Simulation summary

## Na2RhSnO6 in P21/c
DFT-r2SCAN results
largest site-resolved magnetic moment: 1.15 Bohr magnetons
spontaneous magnetization: 0.00 T
energy of the lowest non-ferromagnetic order relative to the ferromagnetic state: -29 meV per magnetic atom

## Bi<sub>2</sub>CoSnO<sub>6</sub> in P2<sub>1</sub>/c
r²SCAN+U+rVV10 results
largest site-resolved magnetic moment: 2.60 Bohr magnetons
spontaneous magnetization: 0.00 T
energy of the lowest non-ferromagnetic order relative to the ferromagnetic state: -3 meV per magnetic atom

## Mn<sub>2</sub>Fe in I4/mmm
DFT-r2SCAN results
largest site-resolved magnetic moment: 3.31 Bohr magnetons
spontaneous magnetization: 0.00 T
modulus of the electron spin polarization P(E<sub>F</sub>): 0.00 %
energy of the lowest non-ferromagnetic order relative to the ferromagnetic state: -151.8 meV per magnetic atom

## MnFe6In3GaGeO18 in Pnn2
r²SCAN+U results
remark: the magnetic order is undecided
largest site-resolved magnetic moment: 4.21 Bohr magnetons
spontaneous magnetization: 0.17 T
energy of the lowest non-ferromagnetic order relative to the ferromagnetic state: -205 meV per magnetic atom

## VCu3P2 in P21/m
r²SCAN+rVV10 results
largest site-resolved magnetic moment: 1.78 Bohr magnetons
spontaneous magnetization: 0.31 T
modulus of the electron spin polarization P(E<sub>F</sub>): 56 %
energy of the lowest non-ferromagnetic order relative to the ferromagnetic state: 16 meV per magnetic atom

## Pd<sub>3</sub>C<sub>2</sub> in P-31m
DFT-r2SCAN results
remark: the magnetic order is undecided
largest site-resolved magnetic moment: 0.50 Bohr magnetons
spontaneous magnetization: 0.23 T
modulus of the electron spin polarization P(E<sub>F</sub>): 80 %
energy of the lowest non-ferromagnetic order relative to the ferromagnetic state: 0.0 meV per magnetic atom

## Pa<sub>2</sub>CoC<sub>2</sub> in I4/mmm
DFT-r2SCAN results
largest site-resolved magnetic moment: 1.11 Bohr magnetons
spontaneous magnetization: 0.00 T
modulus of the electron spin polarization P(E<sub>F</sub>): 0.00 %
energy of the lowest non-ferromagnetic order relative to the ferromagnetic state: -12 meV per magnetic atom

## CrCoIrPdPtZn<sub>3</sub> in P4mm
DFT-r2SCAN results
largest site-resolved magnetic moment: 2.82 Bohr magnetons
spontaneous magnetization: 0.29 T
modulus of the electron spin polarization P(E<sub>F</sub>): 11 %
energy of the lowest non-ferromagnetic order relative to the ferromagnetic state: -50 meV per magnetic atom

## BaTa3Zn5 in P-3m1
DFT-r2SCAN results
remark: the magnetic order is undecided
largest site-resolved magnetic moment: 0.07 Bohr magnetons
spontaneous magnetization: 0.02 T
modulus of the electron spin polarization P(E<sub>F</sub>): 6 %

## Hf<sub>2</sub>Ni<sub>3</sub>Cu<sub>4</sub>Cd<sub>2</sub>Zn in P6<sub>3</sub>mc
DFT-r2SCAN results
remark: the magnetic order is undecided
largest site-resolved magnetic moment: 0.09 Bohr magnetons
spontaneous magnetization: 0.02 T
modulus of the electron spin polarization P(E<sub>F</sub>): 2 %
energy of the lowest non-ferromagnetic order relative to the ferromagnetic state: 1 meV per magnetic atom

## Fe<sub>2</sub>AlC in R-3m
DFT-PBEsol results
largest site-resolved magnetic moment: 1.01 Bohr magnetons
spontaneous magnetization: 0.00 T
modulus of the electron spin polarization P(E<sub>F</sub>): 0.00 %
energy of the lowest non-ferromagnetic order relative to the ferromagnetic state: -17 meV per magnetic atom

## LuMnAl<sub>2</sub> in Cmcm
DFT-r2SCAN results
largest site-resolved magnetic moment: 3.45 Bohr magnetons
spontaneous magnetization: 0.49 T
modulus of the electron spin polarization P(E<sub>F</sub>): 33 %
energy of the lowest non-ferromagnetic order relative to the ferromagnetic state: 72 meV per magnetic atom

## FeMoF<sub>7</sub> in Imma
r²SCAN+U results
largest site-resolved magnetic moment: 4.07 Bohr magnetons
spontaneous magnetization: 0.00 T
energy of the lowest non-ferromagnetic order relative to the ferromagnetic state: -57 meV per magnetic atom

## LaFeN<sub>2</sub> in I-42d
DFT-r2SCAN results
largest site-resolved magnetic moment: 3.22 Bohr magnetons
spontaneous magnetization: 0.00 T
energy of the lowest non-ferromagnetic order relative to the ferromagnetic state: -491.2 meV per magnetic atom

## BaMn₃RuF₁₁ in P6₃
DFT-r2SCAN results
remark: the magnetic order is undecided
largest site-resolved magnetic moment: 4.23 Bohr magnetons
spontaneous magnetization: 0.21 T
energy of the lowest non-ferromagnetic order relative to the ferromagnetic state: -15 meV per magnetic atom

## MnFeGa<sub>2</sub> in P-1
DFT-r2SCAN results
largest site-resolved magnetic moment: 3.88 Bohr magnetons
spontaneous magnetization: 1.05 T
modulus of the electron spin polarization P(E<sub>F</sub>): 28 %
energy of the lowest non-ferromagnetic order relative to the ferromagnetic state: 11 meV per magnetic atom

## LiYVO<sub>4</sub> in Pbcm
r²SCAN+U results
largest site-resolved magnetic moment: 0.70 Bohr magnetons
spontaneous magnetization: 0.00 T
energy of the lowest non-ferromagnetic order relative to the ferromagnetic state: -54 meV per magnetic atom

## Fe4CoSiB2 in I4/mcm
DFT-r2SCAN results
largest site-resolved magnetic moment: 2.27 Bohr magnetons
spontaneous magnetization: 1.52 T
modulus of the electron spin polarization P(E<sub>F</sub>): 54 %
energy of the lowest non-ferromagnetic order relative to the ferromagnetic state: 17 meV per magnetic atom
expt.: Fe4CoSiB2 (alloy, tetragonal Cr5B3 type, I4/mcm): saturation moment per atom = 0.905 μB (5 K, SQUID magnetometry)

## SrCo<sub>2</sub>P<sub>2</sub> in I4/mmm
DFT-PBEsol results
remark: the magnetic order is undecided
largest site-resolved magnetic moment: 0.33 Bohr magnetons
spontaneous magnetization: 0.00 T
modulus of the electron spin polarization P(E<sub>F</sub>): 0.00 %
energy of the lowest non-ferromagnetic order relative to the ferromagnetic state: -1 meV per magnetic atom

## CuMnOSe in P2/c
r²SCAN+rVV10 results
largest site-resolved magnetic moment: 3.64 Bohr magnetons
spontaneous magnetization: 0.00 T
modulus of the electron spin polarization P(E<sub>F</sub>): 0.00 %
energy of the lowest non-ferromagnetic order relative to the ferromagnetic state: -61 meV per magnetic atom

## L10 MnPd in P4/mmm
DFT-r2SCAN results
largest site-resolved magnetic moment: 4.12 Bohr magnetons
spontaneous magnetization: 0.00 T
modulus of the electron spin polarization P(E<sub>F</sub>): 0.00 %
energy of the lowest non-ferromagnetic order relative to the ferromagnetic state: -162 meV per magnetic atom
expt.: MnPd (CuAuI type, P4/mmm): ordered moment = 4.4 μB (for Mn, 298 K, neutron diffraction)

## V2WO7 in Cm
r²SCAN+U results
largest site-resolved magnetic moment: 0.73 Bohr magnetons
spontaneous magnetization: 0.00 T
energy of the lowest non-ferromagnetic order relative to the ferromagnetic state: -12 meV per magnetic atom

## NbCo2As3 in P-6m2
r²SCAN+rVV10 results
remark: the magnetic order is undecided
largest site-resolved magnetic moment: 0.31 Bohr magnetons
spontaneous magnetization: 0.00 T
modulus of the electron spin polarization P(E<sub>F</sub>): 0.00 %
energy of the lowest non-ferromagnetic order relative to the ferromagnetic state: -1 meV per magnetic atom

## AlIrO<sub>3</sub> in Pc
DFT-r2SCAN results
remark: the magnetic order is undecided
largest site-resolved magnetic moment: 0.10 Bohr magnetons
spontaneous magnetization: 0.02 T
modulus of the electron spin polarization P(E<sub>F</sub>): 1 %
energy of the lowest non-ferromagnetic order relative to the ferromagnetic state: 0.0 meV per magnetic atom